{"compound": "cubic ScN", "system": "biaxial ε_∥ = -1.5%, (110) plane", "experimental value": "unstrained ScN (Fm-3m): volume = 10.94 Å³/atom (diffraction)", "method": "optB88-vdW", "volume [Å³/atom]": 11.2}
{"compound": "GeSi4", "space_group": "I-4m2", "system": "at 0.5 GPa", "method": "SCAN", "volume [Å³/atom]": 20.4}